Computed values

VO2 (P-3m1) | r²SCAN (remark: the magnetic order is undecided) | largest atom-resolved magnetic moment: 0.84 Bohr magnetons | spontaneous magnetization: 0.35 T | modulus of the electron spin polarization P(EF): 100 % | E(lowest non-FM order) − E(FM): 1 meV per magnetic atom
ScB (Cmcm) | r2SCAN+rVV10 (remark: the magnetic order is undecided) | largest atom-resolved magnetic moment: 0.12 Bohr magnetons | spontaneous magnetization: 0.11 T | modulus of the electron spin polarization P(EF): 48 %
La3TaV2O9 (P21/c) | r2SCAN+U | largest atom-resolved magnetic moment: 2.08 Bohr magnetons | spontaneous magnetization: 0.00 T | E(lowest non-FM order) − E(FM): -40 meV per magnetic atom
TiRu2O6 (P4_2/mnm) | r²SCAN | largest atom-resolved magnetic moment: 0.97 Bohr magnetons | spontaneous magnetization: 0.00 T | E(lowest non-FM order) − E(FM): -161 meV per magnetic atom
CrTe (R-3m) | r²SCAN | largest atom-resolved magnetic moment: 3.89 Bohr magnetons | spontaneous magnetization: 0.98 T | modulus of the electron spin polarization P(EF): 100 % | E(lowest non-FM order) − E(FM): 64 meV per magnetic atom; vs experiment: CrTe (NiAs type, P63/mmc): ordered moment = 2.45 μB (for Cr), saturation magnetisation = 0.31 T (293 K)
Fe2O3 (Pna21) | r2SCAN+U | largest atom-resolved magnetic moment: 3.90 Bohr magnetons | spontaneous magnetization: 0.00 T | E(lowest non-FM order) − E(FM): -234 meV per magnetic atom; vs experiment: Fe2O3 (Pna21): ordered moment = 3.7 μB (nanostructure, for Fe, neutron powder diffraction at 200 K), saturation moment per atom = 0.09378 μB (nanostructure, 5 K, SQUID magnetometry)
Gd2Ge2O7 (P1) | r²SCAN (remark: the magnetic order is undecided) | largest atom-resolved magnetic moment: 6.88 Bohr magnetons | spontaneous magnetization: 0.00 T | E(lowest non-FM order) − E(FM): -1 meV per magnetic atom
Ti2V4O9 (P-3c1) | r2SCAN+U | largest atom-resolved magnetic moment: 1.85 Bohr magnetons | spontaneous magnetization: 0.00 T | E(lowest non-FM order) − E(FM): -83 meV per magnetic atom
Ni4VO4(PO4)F2 (P2_1/c) | r2SCAN+U (remark: the magnetic order is undecided) | largest atom-resolved magnetic moment: 1.75 Bohr magnetons | spontaneous magnetization: 0.13 T | E(lowest non-FM order) − E(FM): -7 meV per magnetic atom
Lu3HfV3OsB16 (Pm) | HSE | largest atom-resolved magnetic moment: 1.01 Bohr magnetons | spontaneous magnetization: 0.04 T
La3BeTiS7 (P63) | r²SCAN (remark: the magnetic order is undecided) | largest atom-resolved magnetic moment: 0.44 Bohr magnetons | spontaneous magnetization: 0.00 T
YCoC (P4_2/mmc) | r²SCAN | largest atom-resolved magnetic moment: 1.34 Bohr magnetons | spontaneous magnetization: 0.00 T | modulus of the electron spin polarization P(EF): 0.00 % | E(lowest non-FM order) − E(FM): -70 meV per magnetic atom
ThV(BO3)2 (R-3) | r2SCAN+U | largest atom-resolved magnetic moment: 2.30 Bohr magnetons | spontaneous magnetization: 0.00 T | E(lowest non-FM order) − E(FM): -1 meV per magnetic atom
YCo2Ge (Pnma) | r²SCAN | largest atom-resolved magnetic moment: 1.41 Bohr magnetons | spontaneous magnetization: 0.00 T | modulus of the electron spin polarization P(EF): 0.00 % | E(lowest non-FM order) − E(FM): -26 meV per magnetic atom
Ca3Y2Cu5O10 (P4/mmm) | r²SCAN (remark: the magnetic order is undecided) | largest atom-resolved magnetic moment: 0.18 Bohr magnetons | spontaneous magnetization: 0.00 T | modulus of the electron spin polarization P(EF): 0.00 % | E(lowest non-FM order) − E(FM): -3 meV per magnetic atom
VPd2 (Immm) | r²SCAN | largest atom-resolved magnetic moment: 1.56 Bohr magnetons | spontaneous magnetization: 0.00 T | modulus of the electron spin polarization P(EF): 0.00 % | E(lowest non-FM order) − E(FM): -119 meV per magnetic atom
Mo2Si2O7 (P-31m) | r2SCAN+U | largest atom-resolved magnetic moment: 1.63 Bohr magnetons | spontaneous magnetization: 0.00 T | E(lowest non-FM order) − E(FM): -547 meV per magnetic atom
VOs7 (P-6m2) | r²SCAN (remark: the magnetic order is undecided) | largest atom-resolved magnetic moment: 1.10 Bohr magnetons | spontaneous magnetization: 0.00 T | modulus of the electron spin polarization P(EF): 0.00 % | E(lowest non-FM order) − E(FM): -0.6 meV per magnetic atom
Hg2SbF6 (I4/mmm) | r2SCAN+rVV10 (remark: the magnetic order is undecided) | largest atom-resolved magnetic moment: 0.26 Bohr magnetons | spontaneous magnetization: 0.07 T | modulus of the electron spin polarization P(EF): 100 % | E(lowest non-FM order) − E(FM): 1 meV per magnetic atom
Sc2Fe (P-1) | r²SCAN (remark: the magnetic order is undecided) | largest atom-resolved magnetic moment: 2.31 Bohr magnetons | spontaneous magnetization: 0.00 T | modulus of the electron spin polarization P(EF): 0.00 % | E(lowest non-FM order) − E(FM): -4 meV per magnetic atom
Na2IrTaO6 (P21/c) | r²SCAN | largest atom-resolved magnetic moment: 0.81 Bohr magnetons | spontaneous magnetization: 0.21 T | modulus of the electron spin polarization P(EF): 100 % | E(lowest non-FM order) − E(FM): 15 meV per magnetic atom
TaSi2N4 (P63/mmc) | r²SCAN | largest atom-resolved magnetic moment: 0.28 Bohr magnetons | spontaneous magnetization: 0.00 T | E(lowest non-FM order) − E(FM): -46 meV per magnetic atom
MnAl3N4 (P-43m) | r²SCAN | largest atom-resolved magnetic moment: 3.24 Bohr magnetons | spontaneous magnetization: 0.54 T | modulus of the electron spin polarization P(EF): 100 % | E(lowest non-FM order) − E(FM): 33 meV per magnetic atom
PaFeC2 (P4/nmm) | r²SCAN | largest atom-resolved magnetic moment: 2.58 Bohr magnetons | spontaneous magnetization: 0.00 T | modulus of the electron spin polarization P(EF): 0.00 % | E(lowest non-FM order) − E(FM): -4.7 meV per magnetic atom